Computed values

Within GW (G0W0@r²SCAN), LiN<sub>3</sub> [R-3m] (applied [0001]–[1-100] shear of +2.25%) is found to have a calculated E<sub>g</sub> of 7.07 eV.

Within HSE06, FeCo [Pnma] (on the lattice of TiCo) is found to have a calculated E<sub>g</sub> of 0.00 eV. Experimentally, unstrained FeCo (phase not stated) has a band gap of 0 eV (metallic, no gap).

Within optB88-vdW, LiInGe [F-43m] (on the lattice of LiInSn) is found to have a calculated E<sub>g</sub> of 0.00 eV.

PtMn [P4/mmm] (+1.5% uniaxial strain along [100]) was studied in HISS, where its calculated E<sub>g</sub> equals 0.00 eV. Experimentally, unstrained PtMn (P4/mmm) has a band gap of 0 eV (metallic, no gap).

Li<sub>2</sub>BaSnO<sub>4</sub> [I-42m] was studied in DD-r²SCANH, where its calculated E<sub>g</sub> equals 5.50 eV.

Within HISS, LiSc<sub>2</sub>BiO<sub>6</sub> [R3] (ε<sub>biax</sub> = -2.25% in the (0001) plane, all other strains zero) is found to have a calculated E<sub>g</sub> of 4.91 eV.

Mo<sub>2</sub>FeB<sub>2</sub> [P4/mbm] ((110)-plane biaxial strain: +2.4%) was studied in PBEsol+DMFT, where its calculated E<sub>g</sub> equals 0.00 eV.

HfTaSe4 [P-3m1] was studied in MS-PBEl, where its calculated E<sub>g</sub> equals 0.00 eV.

Pd<sub>3</sub>InSn<sub>2</sub> [P-6m2] (at p = 3 GPa) was studied in LAK, where its calculated E<sub>g</sub> equals 0.00 eV.

Hg4SSeTe2 [#82] (under biaxial strain of +2.4% in the (100) plane, other dimensions fixed) was studied in PBEsol+D3, where its calculated E<sub>g</sub> equals 0.00 eV.

CuMn<sub>2</sub>InS<sub>4</sub> [I-42m] was studied in HSE06, where its calculated E<sub>g</sub> equals 2.39 eV.

Lu<sub>5</sub>Ru<sub>4</sub>In [P4/mmm] was studied in PBEsol, where its calculated E<sub>g</sub> equals 0.00 eV.